Simulation summary

DFT-r2SCAN run on Ag1 Mg4 Sc1 (P4/mmm) finished: formation energy = -0.1 eV per atom
SevenNet-0+D3(BJ) (machine-learned potential) run on Cd1 Na2 Se2 Si1 Te2 (C2), constrained to the Ag₂CdSiSe₂Te₂ lattice (remark: without LO-TO splitting) finished: highest zone-center phonon = 453 cm⁻¹
optB88-vdW run on rocksalt InSe (Fm3̄m), ε_biax = +2.25% in the (001) plane (remark: doubtful: the k-mesh, or the interpolation on it, may be too coarse) finished: volume = 27 Å³ per atom
PBEsol+D3(BJ) run on Ba1 Ca1 O6 Ra1 Se1 (F4̄3m) finished: electron effective mass = 0.49 electron masses
HISS run on Ge1 Ir1 Pd1 (P6₃mc) finished: volume = 15 Å³ per atom
RPA@r2SCAN run on As1 H1 Mg1 Sr1 (P3m1) finished: formation energy = -0.9 eV per atom
DFT-PBEsol run on Ge1 S4 Sr2 (P2₁/m) (remark: without LO-TO splitting) finished: highest zone-center phonon = 407 cm⁻¹
DFT-PBEsol run on B2 Pt6 Y1 (P6/mmm) finished: elastic constant C33 = 432.1 GPa, elastic constant C44 = 20.72 GPa, Poisson's ratio (Hill average) = 0.377
DFT-r2SCAN run on S1 Se3 Te1 Zn5 (R3m) finished: density = 6.266 g/cm³, mean distance to the nearest neighbour = 2.629 Å, lattice constant a = 3.761 Å, lattice constant c = 46.95 Å, mean distance from the Zn site to its 6 nearest neighbours = 2.680 Å
PET-OMAD-S (machine-learned potential) run on Pd4S3O (I-42m) finished: shear modulus (Hill average) = 20.17 GPa, Young's modulus (Hill average) = 57.09 GPa, highest zone-centre vibration of the computed cell = 445.2 cm⁻¹, energy of mixing from PdO and PdS in the P42/mmc structure = 34.98 meV/atom, Poisson's ratio (Hill average) = 0.415, longitudinal speed of sound in a polycrystal = 4.542 km/s
DFT-PBEsol run on Mo1 Ni2 Ru1 (I4/mmm) finished: density of states within about 0.2 eV of the Fermi level = 1.304 states/eV per atom, mean Fermi velocity = 2.591 10⁵ m/s, shear modulus (Hill average) = 119.2 GPa, Young's modulus (Hill average) = 312.7 GPa, elastic constant C11 = 391.6 GPa, elastic constant C12 = 248.9 GPa
Stillinger-Weber (force field) run on Hg1 Te6 Zn5 (P3m1) finished: volume = 29 Å³ per atom
DFT-HSE06 run on Hf1 Rh2 Ta1 (P1̄) finished: volume = 17 Å³ per atom
DFT-r2SCAN run on Cd1 Hg1 Mg2 Te4 (P3m1), +2% biaxial (0001) strain at constant perpendicular cell length (remark: without LO-TO splitting) finished: highest zone-center phonon = 254 cm⁻¹
DFT (LDA) run on Ba2SrNa (P4mm) finished: formation energy = 0.0 eV per atom
DFT-r2SCAN run on O2 Si1 (Ibam), uniaxial [100] strain of -3.6% finished: longest distance from O to its first shell of neighbours = 1.625 Å, mean transverse strain = -0.094 %
DFT (LDA) run on K2 Li2 Se1 Te1 (P4mm), +2.4% strain along the [110] axis, no transverse cell relaxation finished: static dielectric constant = 9
DFT-HSE06 run on F4 Fr2 Zn1 (I4/mmm) finished: electron effective mass = 0.37 electron masses
DFT-PBEsol run on In1 Se3 Y1 (Pnma) finished: hole mass (harmonic mean over directions) = 0.355 m_e
WC run on ScCo2Ag (P4/mmm) (remark: doubtful: it includes the strain energy of another functional's geometry) finished: formation energy = 0.0 eV per atom
DFT (LDA) run on Co4 Ge4 Nb1 Ta3 (P4̄3m) finished: bulk modulus = 217 GPa
DFT-PBEsol run on Se3 Y2 (C2/c) finished: electron effective mass = 0.34 electron masses
GAM run on In2Ga2As3Sb (P3m1), at 1 GPa finished: lowest optical phonon at the zone centre (negative if imaginary) = 30.72 cm⁻¹
DFT-PBEsol run on Ba2HfS2Se2 (I4/mmm), +1.2% biaxial strain in the (001) plane (remark: without LO-TO splitting) finished: highest zone-center phonon = 333 cm⁻¹
DFT-HSE06 run on YCo2Ge2 (I4/mmm), +1.5% biaxial strain in the (001) plane finished: calculated band gap = 0.0 eV
PET-OMAD-S (machine-learned potential) run on Ag5 Cu3 (P4/mmm) finished: formation energy = 0.1 eV per atom
DFT-HSE06 run on hexagonal perovskite Ba₅Ta₄O₁₅, uniaxial [11̄00] strain of -1.6% finished: lattice constant a = 5.728 Å, lattice constant c = 11.91 Å, density = 8.014 g/cm³, mean distance to the nearest neighbour = 2.083 Å, shortest distance from Ta to its first shell of neighbours = 1.844 Å, longest distance from Ta to its first shell of neighbours = 2.077 Å; vs experimental value: unstrained Ba5Ta4O15 (P-3m1): a = 5.789, c = 11.82 Å (298 K, powder X-ray diffraction)
DFT-HSE06 run on Y₂C electride (remark: without LO-TO splitting) finished: highest zone-center phonon = 401 cm⁻¹
DFT-PBEsol run on Ag1 Cd1 Cu1 Se4 Sn1 (I4̄) finished: volume = 26 Å³ per atom
PET-MAD-S 1.6 (machine-learned potential) run on B3 Ga1 N4 (Pm), constrained to the ScB₃N₄ lattice finished: lowest optical phonon at the zone centre (negative if imaginary) = 200.8 cm⁻¹
DFT-PBEsol run on Li1 Sc1 Se2 (R3̄m) finished: elastic constant C13 = 25.05 GPa, elastic constant C33 = 77.87 GPa, elastic constant C44 = 26.77 GPa, Poisson's ratio (Hill average) = 0.230, longitudinal speed of sound in a polycrystal = 4.646 km/s, transverse speed of sound in a polycrystal = 2.750 km/s
DFT-HSE06 run on Cs2 F6 Na1 Zn1 (Fm3̄m) finished: lowest optical phonon at the zone centre (negative if imaginary) = -243.6 cm⁻¹